Calculated properties

When tetragonal MgZn<sub>4</sub>Se<sub>2</sub>Te<sub>3</sub> (space group I-4m2, tetragonal) (uniaxial strain ∥ [001]: +2.4%, transverse dimensions constant) is calculated with HSE06, the calculated band gap is 1.96 eV.
When Sc2O2S (space group P-3m1) (+3% biaxial strain in the (0001) plane) is calculated with WC, the strain energy E<sub>s</sub> is 18.69 meV/atom and the average in-plane stress (tensile positive) is 7.154 GPa.
We ran PBEsol on hexagonal ScNi<sub>6</sub>P<sub>4</sub> (space group P-6m2, hexagonal) (remark: without LO-TO splitting) and found that its ω<sub>max</sub>(Γ) is 423 cm⁻¹.
When orthorhombic Cs<sub>3</sub>RbI<sub>4</sub> (space group Cmmm, orthorhombic) is calculated with r2SCAN, the calculated band gap is 4.44 eV.
When monoclinic Y<sub>2</sub>C<sub>3</sub>N<sub>6</sub> (space group C2/m, monoclinic) is calculated with PBEsol, the calculated minimum direct band gap is 2.546 eV.
When GaAl3 (space group C2/m) is calculated with r2SCAN, the average DOS within approximately ±0.2 eV of the Fermi level is 0.370 states/eV per atom, the avg. Fermi velocity v<sub>F</sub> is 12.78 10⁵ m/s, the direction-averaged Drude plasma frequency is 11.86 eV and the ρ × λ (directional average) is 5.546 10⁻¹⁶ Ω m².
When trigonal Y<sub>2</sub>Pt<sub>3</sub>AuAl<sub>2</sub> (space group P3m1, trigonal) is calculated with PBEsol, the frequency of the lowest Γ-point optical mode (negative values denote imaginary frequencies) is 65.91 cm⁻¹, the 300 K lattice-scattering resistivity in the basal plane is 16.81 μΩ·cm, the phonon-limited resistivity along the c axis at 300 K is 36.83 μΩ·cm, the EPC constant λ is 0.367 and the mean free path of electrons at 300 K is 7.293 nm.
When orthorhombic Hf<sub>2</sub>SnSiO<sub>8</sub> (space group Cmm2, orthorhombic) is calculated with HSE06, the calculated minimum direct band gap is 4.759 eV and the hole effective mass (harmonic mean over directions) is 1.962 m0.
We ran r2SCAN on tetragonal NiPdZn<sub>2</sub>As<sub>2</sub> (space group P-4m2, tetragonal) (uniaxial [100] strain of -1.5%) (remark: without LO-TO splitting) and found that its ω<sub>max</sub>(Γ) is 235 cm⁻¹.
We ran WC on Ti4C2AsP (space group P-6m2) and found that its average DOS within approximately ±0.2 eV of the Fermi level is 0.643 states/eV per atom.
When triclinic Zn<sub>2</sub>SnSiSbAs<sub>3</sub> (space group P1, triclinic) is calculated with SevenNet-l3i5 (machine-learned potential), the mean atomic volume is 25.8 A^3/atom.
We ran PET-MAD-S 1.6 (machine-learned potential) on cubic rubidium hexachloroplumbate(IV) (space group Fm-3m, cubic) and found that its heat of formation is -1.58 eV atom⁻¹. Experiment gives it a formation enthalpy of -1293 kJ/mol (single crystal, 298 K).
When clausthalite (lead(II) selenide) (under biaxial strain of -2.4% in the (110) plane) is calculated with PBEsol (remark: without LO-TO splitting), the ω<sub>max</sub>(Γ) is 82 cm⁻¹. Measurements on unstrained PbSe (NaCl type, Fm-3m) find a zone-centre TO phonon of 44 cm⁻¹ (77 K).
When TlGaO2Cl2 (space group C2/c) is calculated with r2SCAN+D3(BJ), the mean bond length at the Tl site for 6-fold coordination is 2.398 Å and the mean bond length at the Ga site for 6-fold coordination is 2.136 Å.
We ran r2SCAN on rhombohedral YSc<sub>2</sub>N (space group R-3m, rhombohedral) and found that its average DOS within approximately ±0.2 eV of the Fermi level is 1.145 states/eV per atom, its avg. Fermi velocity v<sub>F</sub> is 1.943 10⁵ m/s, its direction-averaged Drude plasma frequency is 2.727 eV, its Drude ħω_p (ab-plane component) is 2.798 eV, its c-axis unscreened plasma energy is 2.579 eV and its ρ × λ (directional average) is 15.24 10⁻¹⁶ Ω m².
When orthorhombic AuAs (space group Imma, orthorhombic) is calculated with PBEsol (remark: doubtful), the c-axis length is 4.235 Å.
When orthorhombic LaAuS<sub>2</sub> (space group Pmma, orthorhombic) is calculated with MACE-MPA-0 (machine-learned potential), the mean atomic volume is 25.1 A^3/atom.
We ran HSE06 on rhombohedral BaCaS<sub>2</sub> (space group R-3m, rhombohedral) (under biaxial strain of -0.8% in the (0001) plane) and found that its a-axis lattice constant is 4.238 Å, its c-axis length is 21.20 Å, its ρ is 3.647 g/cm^3, its average nearest-neighbor distance is 2.968 Å, its shortest Ca–neighbor distance in the first coordination shell is 2.914 Å and its first-shell Ca bond distance (max.) is 2.914 Å.
We ran DD-r2SCANH on monoclinic BeAlSiP<sub>3</sub> (space group Cc, monoclinic) and found that its calculated band gap is 2.36 eV.
We ran PBEsol on monoclinic Sc<sub>4</sub>AlGa<sub>3</sub> (space group Cm, monoclinic) (remark: without LO-TO splitting) and found that its ω<sub>max</sub>(Γ) is 338 cm⁻¹.
When orthorhombic AgSn<sub>4</sub> (space group Ccce, orthorhombic) is calculated with BEEF-vdW (remark: doubtful), the average DOS within approximately ±0.2 eV of the Fermi level is 0.477 states/eV per atom.
We ran optB88-vdW on ScTiRe4 (space group F-43m) and found that its mean atomic volume is 16.8 A^3/atom.
When Al2BP3 (space group I-4m2) (+6.75% shear strain between [110] and [001]) is calculated with r2SCAN, the average nearest-neighbor distance is 2.183 Å, the shortest B–neighbor distance in the first coordination shell is 2.069 Å and the first-shell B bond distance (max.) is 2.139 Å.
We ran HSE06 on cubic AlIn<sub>3</sub>P<sub>4</sub> (space group P-43m, cubic) and found that its calculated band gap is 2.06 eV. When AlIn3P4 (alloy, P63mc) is measured, the band gap is 2.05 eV (nanostructure, 300 K, cathodoluminescence).
We ran PBEsol on orthorhombic Y<sub>4</sub>P<sub>3</sub>Sb (space group Cmmm, orthorhombic) (at the lattice parameters of Y<sub>4</sub>As<sub>3</sub>Sb) and found that its frequency of the lowest Γ-point optical mode (negative values denote imaginary frequencies) is 91.55 cm⁻¹.
We ran PBEsol on rhombohedral MgPb<sub>2</sub>Ge<sub>2</sub>S<sub>5</sub> (space group R3m, rhombohedral) (at the lattice parameters of MgPb<sub>2</sub>Sn<sub>2</sub>S<sub>5</sub>) and found that its calculated band gap is 0.69 eV.
We ran r2SCAN+rVV10 on tetragonal Cd<sub>4</sub>HgTe<sub>5</sub> (space group I-4m2, tetragonal) (remark: doubtful: it includes the strain energy of another functional's geometry) and found that its heat of formation is -0.44 eV atom⁻¹.
We ran PBEsol on rhombohedral InGa<sub>5</sub>BAs<sub>7</sub> (space group R3m, rhombohedral) (remark: without LO-TO splitting) and found that its ω<sub>max</sub>(Γ) is 620 cm⁻¹.
We ran HSE06+D3(BJ) on monoclinic ZrWS<sub>4</sub> (space group P2/m, monoclinic) and found that its heat of formation is -1.15 eV atom⁻¹.
We ran r2SCAN on tetragonal Ti<sub>5</sub>MoCo<sub>4</sub> (space group P4/mmm, tetragonal) (under biaxial strain of +1.5% in the (110) plane) and found that its frequency of the lowest Γ-point optical mode (negative values denote imaginary frequencies) is 58.68 cm⁻¹.
When hexagonal ScHfN<sub>2</sub> (space group P6<sub>3</sub>/mmc, hexagonal) is calculated with PBEsol (remark: without LO-TO splitting), the ω<sub>max</sub>(Γ) is 622 cm⁻¹.
When rhombohedral Zn<sub>7</sub>SeTe<sub>6</sub> (space group R3m, rhombohedral) is calculated with PBEsol, the B<sub>0</sub> is 52 GPa.